DFT results

r²SCAN's bands fitted to HSE06's (with spin-orbit coupling) run on CaZn2P2 (space group P-3m1) finished: Eg used (HSE06+SOC) = 1.51 eV
r²SCAN+rVV10 run on YNi2Si2 (space group I4/mmm) finished: mean imaginary relative permittivity ε″ due to interband transitions in the 800–2500 nm range = 27.5, volume-normalized absorption cross-section of a small spherical particle in water, averaged over λ = 700–1350 nm = 7.2 μm² per μm³, volume-normalized absorption cross-section of a small spherical particle in water, averaged over λ = 400–700 nm = 21.8 μm² per μm³
Boltzmann equation in the hybrid HSE06 run on Na2CdSnS4 (space group I-4) finished: HSE06 BTE fraction of phonon thermal conductivity arising from intermode tunneling at room temperature = 5.52 %, ratio of maximum to minimum directional lattice thermal conductivity at room temperature from the Boltzmann transport equation with HSE06 = 1.06, lowest principal lattice thermal conductivity (LTC) at room temperature from an HSE06 phonon BTE calculation = 2.37 W/m·K, average phonon linewidth-to-frequency ratio at room temperature from the Boltzmann transport equation with HSE06 = 3.08 %, average lattice thermal conductivity at room temperature (HSE06) = 2.4 W/m·K
HSE06 run on Y4NiMn3O12 (space group P-1) finished: calculated E_gap = 1.44 eV
r²SCAN+rVV10 run on HoRh3Ge7 (20-25) (space group R-3c) finished: surface energy γ = 1.52 J/m²
r²SCAN run on dicalcium stannate (space group Pbam), temperature: 300, grain: 20 finished: lattice thermal conductivity along the c axis at room temperature (BTE, r2SCAN) = 17.01 W/m·K
r²SCANh run on Sr3NbO6 (space group P2_1/c) finished: volume = 15.2 Å^3/atom
r²SCAN run on Ni20Al3B6 (space group Fm-3m) finished: modulus of rigidity (G) = 100 GPa, Young's modulus (Y) = 263 GPa
a Pourbaix diagram (r²SCAN, with tabulated energies of ions and oxides) run on Ca2YO3 (space group Immm), pH: 7 finished: Pourbaix decomposition energy at pH 7 and 1.23 V = 1.19 eV atom⁻¹, fraction of non-O, non-H atoms dissolved or released as gas at pH 7 and 1.23 V = 100 %, V(O-containing solid products)/V(parent) at pH 7, E = 1.23 V = 0.0
r²SCAN+U run on SrCu3O4 (space group Pm-3n) finished: maximum local moment m_max = 0.58 μB, μ_0M_s = 0.00 T, energy by which FM order is favored over the best competing order = -69 meV per magnetic atom
Boltzmann equation in PBEsol run on inverse trirutile Cr2WO6, temperature: 300 (remark: without scattering by spins) finished: directionally averaged lattice thermal conductivity κl at room temperature from the phonon BTE with PBEsol force constants = 20.12 W/m·K, lattice thermal conductivity along the least conductive direction at room temperature (BTE, PBEsol) = 19.15 W/m·K, lattice thermal conductivity anisotropy κ_max/κ_min at room temperature (PBEsol, BTE) = 1.08
r²SCAN+rVV10 run on Si2Te (space group P2/c), temperature: 300 finished: four-phonon contribution to the total scattering rate of heat-carrying phonons at room temperature (BTE, r2SCAN) = 13.0 %, mean free path above which phonons carry half of the heat at room temperature (Boltzmann transport, r²SCAN) = 25.4 nm
r²SCAN run on BaW3O10 (1 0 0) (space group P2_1/c) finished: ionisation energy = 7.61 eV
r²SCAN run on Ta2Co (space group I4/mcm), (112) surface, no spin finished: vacuum work function = 4.34 eV
r²SCAN run on K2Te3O7 (space group P-1) finished: modulus of rigidity (G) = 12 GPa, Young's modulus (Y) = 31 GPa
r²SCAN run on Sc4Sb3Te (space group Cmmm) finished: magnetization M = 0.00 μ_B/atom